DFT results

Task: estimate the r2SCAN meta-GGA result for Li7P3S11 [P-1].
Answer: stiffness coefficient c24 -1.4 GPa, stiffness coefficient c25 2.6 GPa, stiffness coefficient c26 1.3 GPa, stiffness coefficient c34 -3.2 GPa, stiffness coefficient c35 -1.6 GPa and stiffness coefficient c36 2.3 GPa

Task: estimate the r²SCAN+rVV10 result for C2H6AlBr3Te [Pbcm, #57].
Answer: C–H nearest-neighbor distance 1.09 Å, C–Te nearest-neighbor distance 2.14 Å and Al–Br nearest-neighbor distance 2.30 Å

Q: What does r²SCAN+U give for BaMoF7 [P2_1/m, #11]?
A: The avg. Bader charge (Ba) is 1.80 e, the avg. Bader charge (Mo) is 2.99 e and the avg. Bader charge (F) is -0.68 e.

Task: estimate the r2SCAN meta-GGA result for ZrPd5As [P4/mmm, #123].
Answer: plasma frequency ω_p 2.80 eV, v_F,rms 3.64 ×10⁵ m/s, resistivity–mean free path product (ρλ) 25.4 ×10⁻¹⁶ Ω m², lowest plasma frequency ω_p 2.75 eV, max. plasma freq. 2.82 eV and resistivity–mean free path product along the best axis 22.6 ×10⁻¹⁶ Ω m²

Q: What does r²SCAN+rVV10 shifted to the HSE06 gap give for C13H13F3N2O4S [P-1]?
A: The index of refraction at 589 nm for light polarized almost perpendicular to the ac-plane is 1.57, the n(589 nm) at 10° from the a axis is 1.80 and the refractive index at 589 nm at 9° to the c axis is 1.89.

Q: What does r2SCAN meta-GGA give for Zr2Pt2Cu2InAl [P-4m2]?
A: The electronic density of states at the Fermi level N(E_F) is 0.36 per eV per atom.

Task: estimate the r2SCAN meta-GGA result for Cu3Sn [Pm-3m, #221].
Answer: stiffness coefficient c11 172 GPa, stiffness coefficient c12 103 GPa and stiffness coefficient c44 56.9 GPa

Task: estimate the r2SCAN meta-GGA result for NiRu3As6P2 [P2/m, #10].
Answer: reflectance (λ = 450 nm) 46 %, reflectance (λ = 550 nm) 46 %, reflectance (λ = 633 nm) 45 % and reflectance (λ = 650 nm) 44 %

Task: estimate the r2SCAN meta-GGA result for NiCuAl [Pnma, #62].
Answer: reflectance (λ = 450 nm) 45 %, reflectance (λ = 550 nm) 59 %, reflectance (λ = 633 nm) 60 % and reflectance (λ = 650 nm) 60 %

Q: What does r2SCAN meta-GGA give for Hf2ZrSn [P4/mmm, #123]?
A: The zz component of the Hf electric-field-gradient tensor in its principal axis system is -23.3 ×10²¹ V/m², the electric field gradient asymmetry η at the hafnium nucleus is 0.12, the size of the Hf NMR quadrupolar coupling C_Q is 1900 MHz, the position of the highest-frequency peak in the hafnium NQR spectrum is 406 MHz, the zz component of the Zr electric-field-gradient tensor in its principal axis system is -8.16 ×10²¹ V/m² and the electric field gradient asymmetry η at the zirconium nucleus is 0.00.

Q: What does r2SCAN meta-GGA give for AgCuSbS4 [Imma, #74]?
A: The Ag 4d projected DOS at the Fermi level (states/eV per Ag atom) is 0.029, the Cu 3d projected DOS at the Fermi level (states/eV per Cu atom) is 0.13, the Sb 5s projected DOS at the Fermi level (states/eV per Sb atom) is 0.066, the Sb 5p projected DOS at the Fermi level (states/eV per Sb atom) is 0.008 and the S 3p projected DOS at the Fermi level (states/eV per S atom) is 0.12.

Task: estimate the r²SCAN+rVV10 result for Ba6RhAs2I3 [C2/m, #12].
Answer: number of 5p electrons per barium atom in filled states 6.0, occupied Ba 5p band center relative to the valence band maximum -12.81 eV, number of 4d electrons per rhodium atom in filled states 9.2, occupied Rh 4d band center relative to the valence band maximum -0.50 eV, number of 4s electrons per arsenic atom in filled states 1.8 and occupied As 4s band center relative to the valence band maximum -8.27 eV

Q: What does r2SCAN meta-GGA give for boron phosphide (BP) [R-3m, #166]?
A: The modulus of rigidity (G) is 169 GPa, the Young's modulus (Y) is 380 GPa, the lateral contraction ratio ν is 0.12, the D_calc is 2.96 g/cm3, the inverse volume compressibility is 167 GPa and the universal anisotropy index A^U is 0.12.
In the lab, BP (F-43m) shows a shear modulus of 136 GPa, a Young's modulus of 362 GPa (polycrystal, nanoindentation) and a Poisson's ratio of 0.15 (polycrystal, derived from nanoindentation modulus and X-ray bulk modulus). In the lab, BP (sphalerite, F-43m) shows a density of 2.97 g/cm³ (theoretical (X-ray) density). In the lab, BP (zincblende, F-43m) shows a bulk modulus of 170 GPa.

Q: What does r2SCAN meta-GGA give for BaAgAl2 [Cmcm, #63]?
A: The V/N is 26 Å3/atom.

Task: estimate the r2SCAN meta-GGA result for Ca8InGa2 [C2/m, #12].
Answer: bulk modulus B_0 27 GPa

Task: estimate the r2SCAN meta-GGA result for TmOsB2 [Pnma, #62].
Answer: ε_1 at 633 nm 9.6 and imaginary part of the dielectric constant at a wavelength of 633 nm 20

Q: What does r²SCAN shifted to the HSE06 gap give for Sr2TcO4 [I4/mmm, #139]?
A: The refractive index at 589 nm (E ⊥ c) is 2.46 and the index of refraction along c at a wavelength of 589 nm is 2.15.

Task: estimate the r2SCAN meta-GGA result for La3Ta2N6 [I4/mmm, #139].
Answer: volume-normalised absorption cross-section of a small spherical particle in water over 400–700 nm 4.9 μm²/μm³ and volume-normalised absorption cross-section of a small spherical particle in water over 700–1350 nm 9.4 μm²/μm³

Task: estimate the r2SCAN meta-GGA result for CoRhZnGa [F-43m, #216].
Answer: Co–Ga nearest-neighbor distance 2.55 Å, Co–Zn nearest-neighbor distance 2.55 Å and Rh–Zn nearest-neighbor distance 2.55 Å

Q: What does r2SCAN meta-GGA give for Ca2PtZn2 [C2/c, #15]?
A: The L* is 83, the a* is 0.00, the colour coordinate b* is 13 and the C* value in CIELAB color space is 13.

Q: What does r2SCAN meta-GGA give for CaPd2Ag4 [I4/mmm, #139]?
A: The V/N is 18 Å3/atom.

Q: What does r2SCAN meta-GGA give for LaYS2 [R-3m, #166]?
A: The ε_2 at 3 eV excluding the intraband (Drude) term is 1.6 and the ε_2 at 5 eV excluding the intraband (Drude) term is 4.0.

Task: estimate the r2SCAN meta-GGA result for Mg9Ni4In11 [Cmmm, #65].
Answer: formation enthalpy -0.1 eV atom⁻¹

Q: What does r2SCAN meta-GGA give for ordered CaMg0.8Zn0.2 [P4/mmm, #123]?
A: The V/N is 30 Å3/atom.